{"compound": "Cs2ClBr", "space_group": "P4/mmm", "method": "PBEsol", "volume per atom [Å³ per atom]": 36}
{"compound": "Cd2Pb2S3Se", "space_group": "P3m1", "method": "PBEsol", "cell length a [Å]": 4.251, "c-axis length [Å]": 15.35, "D_calc [g/cm³]": 5.630, "mean NN distance [Å]": 2.646}
{"compound": "Sn2CGe", "space_group": "P3m1", "method": "PBE", "D_calc [g/cm³]": 5.921, "mean NN distance [Å]": 2.344, "cell length a [Å]": 3.941, "c-axis length [Å]": 6.716, "d_avg (Sn site to first-shell neighbours) [Å]": 2.323}
{"compound": "AlInO3", "space_group": "C2/m", "system": "+4.5% uniaxial strain along [001]", "method": "MACE-MPA-0+D3(BJ) (machine-learned potential)", "volume per atom [Å³ per atom]": 12}
{"compound": "Sn2CuAg5", "space_group": "Pmm2", "system": "-1% biaxial strain in the (100) plane", "method": "PBEsol", "d_max from Sn to its first coordination shell [Å]": 2.953, "perpendicular strain ε_⊥ along the (100) normal [%]": 1.021}
{"compound": "NbPbBaKO6", "space_group": "F-43m", "method": "LDA", "theoretical E_gap [eV]": 1.4}
{"compound": "SrGa2As2", "space_group": "P21/c", "system": "-3% biaxial strain in the (001) plane, other dimensions held", "method": "TASK", "CBM effective mass [m₀]": 0.37}
{"compound": "PtS2", "space_group": "P-3m1", "system": "+1% biaxial strain in the (0001) plane", "experimental value": "unstrained PtS2 (P-3m1): volume = 18.26 Å³/atom (diffraction)", "method": "LDA", "volume per atom [Å³ per atom]": 17}
{"compound": "BN", "space_group": "Fmm2", "system": "+2% uniaxial strain along [010]", "experimental value": "unstrained BN (h-BN, P63/mmc): band gap = 5.97 eV (approximate)", "method": "HSE06@PBE", "theoretical E_gap [eV]": 4.7}
{"compound": "cubic Sr2Si", "space_group": "Fm-3m", "method": "PBEsol+SOC", "theoretical smallest direct gap [eV]": 0.267}
{"compound": "Rb2FCl", "space_group": "Pma2", "system": "-0.5% uniaxial strain along [100]", "method": "PBE", "volume per atom [Å³ per atom]": 33}
{"compound": "ZrCl4", "space_group": "P2/c", "experimental value": "formation enthalpy = -230 kcal/mol (298 K)", "method": "optB88-vdW", "remark": "doubtful: it includes the strain energy of another functional's geometry", "E_f [eV atom⁻¹]": -2.1}
{"compound": "trigonal Te", "space_group": "P3121", "system": "+1.5% shear strain between [1-100] and [11-20]", "method": "PBE+D3(BJ)", "wavenumber of the lowest-lying optical phonon at the Brillouin zone centre (negative if imaginary) [cm⁻¹]": 79.99}
{"compound": "MoCr2CN2", "space_group": "Amm2", "system": "at 4 GPa", "method": "PBEsol", "cell length a [Å]": 2.655, "b-axis lattice constant [Å]": 2.733, "c-axis length [Å]": 14.10, "D_calc [g/cm³]": 7.791, "mean NN distance [Å]": 2.040, "minimum distance from N to its nearest neighbors [Å]": 2.028}
{"compound": "SnNiO2Cl2", "system": "freestanding sheet, -0.75% uniaxial strain along a shortest lattice vector", "method": "rSCAN", "theoretical E_gap [eV]": 0.6}
{"compound": "MoSTe", "system": "freestanding sheet", "method": "r2SCAN", "remark": "doubtful", "ionization energy [eV]": 4.5}
{"compound": "RuTaCN", "space_group": "P4/mmm", "method": "r2SCAN", "volume per atom [Å³ per atom]": 10}
{"compound": "Be7HgS6Te2", "space_group": "P3m1", "method": "PBEsol", "volume per atom [Å³ per atom]": 17}
{"compound": "Ca3PCl3", "space_group": "Pm-3m", "system": "+1.2% shear strain between [110] and [001]", "method": "PBEsol", "low-frequency dielectric constant": 10}
{"compound": "Ga3PAs2", "space_group": "Imm2", "system": "-2.25% uniaxial strain along [001]", "method": "PBE", "remark": "without LO-TO splitting", "highest optical phonon frequency at Γ [cm⁻¹]": 344}
{"compound": "SmLaRh2Pt2", "space_group": "Imm2", "method": "MACE-MPA-0 (machine-learned potential)", "wavenumber of the lowest-lying optical phonon at the Brillouin zone centre (negative if imaginary) [cm⁻¹]": 61.45}
{"compound": "Ge7Si3", "space_group": "R3m", "method": "PBE", "CBM effective mass [m₀]": 0.04}
{"compound": "NbSe2Br2", "space_group": "C2/m", "system": "+1.2% biaxial strain in the (001) plane", "method": "PBE+D3(BJ)", "remark": "without LO-TO splitting", "highest optical phonon frequency at Γ [cm⁻¹]": 336}
{"compound": "WSSe", "space_group": "Cm", "system": "+0.8% biaxial strain in the (100) plane", "method": "GFN1-xTB (tight binding)", "directional harmonic mean hole mass ⟨1/m_h*⟩⁻¹ [m₀]": 0.687, "strain energy per atom [meV atom⁻¹]": 1.549, "half-trace of the in-plane stress tensor (compression negative) [GPa]": 1.701}
{"compound": "In4Al4P4Sb3As", "space_group": "R3m", "system": "-0.5% biaxial strain in the (0001) plane", "method": "r2SCAN", "volume per atom [Å³ per atom]": 26}
{"compound": "ZnMgSe2", "space_group": "P3m1", "method": "SevenNet-l3i5+D3(BJ) (machine-learned potential)", "single-crystal elastic constant C44 [GPa]": 11.89}
{"compound": "ZrTaNbN3", "space_group": "C2/m", "method": "PET-MAD-S 1.6 (machine-learned potential)", "E_f [eV atom⁻¹]": -1.4}
{"compound": "InAuI4", "space_group": "C2/m", "system": "at 3 GPa", "method": "HSE06+D3(BJ)", "theoretical smallest direct gap [eV]": 0.898}
{"compound": "GaIn3Te2Se2", "space_group": "F222", "system": "-0.75% biaxial strain in the (010) plane", "method": "PBE", "strain energy per atom [meV atom⁻¹]": 0.593, "half-trace of the in-plane stress tensor (compression negative) [GPa]": -0.392}
{"compound": "GaFeMnAs", "space_group": "P21", "system": "+0.75% biaxial strain in the (010) plane", "method": "PBEsol", "volume per atom [Å³ per atom]": 13}
{"compound": "chalcopyrite AlAgTe2", "system": "+2.25% biaxial strain in the (001) plane, other dimensions held", "experimental value": "unstrained AlAgTe2 (chalcopyrite, I-42d): band gap = 2.27 eV (direct)", "method": "SCAN", "theoretical smallest direct gap [eV]": 1.210}
{"compound": "Zr2LaNaO6", "space_group": "Imm2", "method": "r2SCAN", "cell length a [Å]": 5.809, "b-axis lattice constant [Å]": 8.095, "c-axis length [Å]": 5.752, "D_calc [g/cm³]": 5.407, "mean NN distance [Å]": 2.148}